Compound & Space group & Case & Theory & Remark & Highest-frequency Γ mode without LO–TO splitting [cm⁻¹] & experiment \\
\hline
ScTiAu$_4$Al$_2$ & P4/mmm & - & DFT (r2SCAN) & without LO-TO splitting & 270 & - \\
SrCaAuAs & F-43m & - & BEEF-vdW & without LO-TO splitting & 149 & - \\
CsPbCO$_3$F & P-6m2 & - & DFT (r2SCAN) & without LO-TO splitting & 1425 & highest zone-centre phonon = 1407 cm⁻¹ (vibrational spectroscopy) \\
C15 TaV$_2$ & Fd-3m & -1% uniaxial strain parallel to [110] & PET-OMat-S (machine-learned potential) & without LO-TO splitting & 351 & - \\
Pd2CuSn & I4/mmm & -4.5% biaxial strain in the (010) plane & MACE-MPA-0 (machine-learned potential) & without LO-TO splitting & 187 & - \\
CoAl4 & R-3m & - & DFT-PBEsol & without LO-TO splitting & 355 & - \\
AgAlTe2 & I-42d & -0.8% uniaxial strain along [110] & DFT (r2SCAN) & without LO-TO splitting & 315 & - \\
InVO$_4$ & Cmcm & - & DFT (r2SCAN) & without LO-TO splitting & 949 & highest zone-centre phonon = 918 cm⁻¹ (Raman) \\
Rh2O3(II)-type In$_2$O$_3$ & - & +3% biaxial strain in (010), no Poisson relaxation & PBE0-1/3 & without LO-TO splitting & 587 & unstrained In2O3 (cubic bixbyite, Ia-3): highest zone-centre phonon = 636.2 cm⁻¹ (single crystal, 10 K, Raman spectroscopy) \\
LiGa$_2$Ge & P4/mmm & - & DFT-PBEsol & without LO-TO splitting & 301 & - \\
HfSi$_2$C$_3$ & Pmm2 & - & DFT-PBEsol & without LO-TO splitting & 811 & - \\
HgZn2SeTe2 & Imm2 & - & DFT (r2SCAN) & without LO-TO splitting & 194 & - \\
In$_3$NP$_2$ & Imm2 & - & DFT (r2SCAN) & without LO-TO splitting & 512 & - \\
BaY$_2$ZnSe$_5$ & I4/mcm & - & DFT-PBEsol & without LO-TO splitting & 277 & - \\
Na$_3$CdF$_6$ & R3 & - & SevenNet-l3i5 (machine-learned potential) & without LO-TO splitting & 329 & - \\
Sr$_5$CaAg$_4$Hg$_2$ & C2/m & - & DFT (r2SCAN) & without LO-TO splitting & 151 & - \\
MgLu3N & Pm-3m & - & PET-OMAD-S (machine-learned potential) & without LO-TO splitting & 388 & - \\
InSnSb & F-43m & - & HISS+SOC & without LO-TO splitting & 101 & - \\
MgScIrPt & P4mm & - & DFT-PBEsol & without LO-TO splitting & 364 & - \\
MnPbAl$_2$ & I4/mmm & - & PET-OMat-S (machine-learned potential) & without LO-TO splitting & 227 & - \\
KNaTeBr$_6$ & P312 & +1% uniaxial strain parallel to [11-20] & DFT-PBEsol & without LO-TO splitting & 198 & - \\
Y$_2$RuMg & P4/mmm & - & DFT-PBEsol & without LO-TO splitting & 199 & - \\
TlCoCl$_3$ & P6$_3$/mmc & -2.4% biaxial strain in (10-10), no Poisson relaxation & DFT-PBEsol & without LO-TO splitting & 274 & - \\
BaPbSe$_2$ & P6$_3$/mmc & with the lattice vectors of BaCaSe$_2$ & hybrid DFT (HSE06) & without LO-TO splitting & 181 & - \\